r2SCAN+U gives rhombohedral LuFeO3 in No. 161 a shear modulus G of 75 GPa and a modulus of elasticity of 196 GPa.

r2SCAN+U+rVV10 gives orthorhombic BiCuNi2O6 in No. 58 a formation energy of -0.92 eV per atom.

DFT-r2SCAN gives NdMn2Ge2 in I4/mmm a formation energy of -0.62 eV per atom.

r2SCAN+U predicts that hollandite-type RbCr4O8 has a total magnetic moment per atom of 0.69 μ_B/atom.

r2SCAN+U gives Mg6Ni4Mn5O20 in C2 (remark: the magnetic order is undecided) a total magnetic moment per atom of 0.20 μ_B/atom.

r2SCAN+rVV10 predicts that trigonal Tl2PoTe3 in No. 164 has a total magnetic moment per atom of 0.00 μ_B/atom.

DFT-HSE06 predicts that orthorhombic ferric oxide (Fe2O3) in No. 74 has a formation energy of -1.74 eV per atom. Experiment gives Fe2O3 (haematite, R-3c) a formation enthalpy of -824.2 kJ/mol, or -1.708 eV/atom (298.15 K).

DFT-r2SCAN gives Y2Be2SiO7 in P-421m an atomic volume of 10.5 Å³/atom. When it is measured, the volume is 10.50 Å³/atom (diffraction).

DFT-r2SCAN predicts that orthorhombic Li2Ti2VN5 in No. 40 has a crystal density of 3.98 g/cm3, a decomposition energy ΔEd (compound minus competing phases) of 45 meV atom⁻¹ and an energy of cohesion of 5.44 eV per atom.

r2SCAN+rVV10 gives monoclinic CuHfTaTe5 in No. 12 (nonmagnetic calculation) a crystal density of 7.74 g/cm3, an energy of cohesion of 4.50 eV per atom and a DOS(EF) of 0.16 per eV per atom.

DFT-r2SCAN gives cubic LuZn11 in No. 221 a theoretical Eg of 0.00 eV.

DD-r2SCANH with spin-orbit coupling predicts that LuOF in P21/c has a theoretical Eg of 8.08 eV.

diffusion Monte Carlo on cohesion (with LDA's fixed nodes, against r2SCAN+rVV10) predicts that hexagonal phosphorus trifluoride (PF3) in No. 173 has a ΔE_coh (DMC − DFT) of -0.04 eV per atom.

vdW-DF-cx gives orthorhombic thorium nitride iodide (ThNI) in No. 59 a formation energy of -1.69 eV per atom.

r2SCAN+DMFT at 600 K with a fixed double counting, paramagnetic predicts that cubic TiTa15Fe32Al16 in No. 229 (double counting: fixed, bands: r2scan, kelvin: 600) has a band gap of the paramagnetic state from DMFT of 0.0 eV, a ratio of the DMFT effective mass to the band mass of 1.22, a Sommerfeld constant per formula unit calculated within DMFT of 31.6 mJ/(mol K²), a largest dynamically screened local magnetic moment along a single axis in the paramagnetic phase (DMFT) of 0.08 μB and a largest unscreened (instantaneous) local moment along one axis within DMFT of 1.55 μB.

r2SCAN+rVV10 gives monoclinic Fe2CuAuP2 in No. 11 an atomic volume of 12.4 Å³/atom.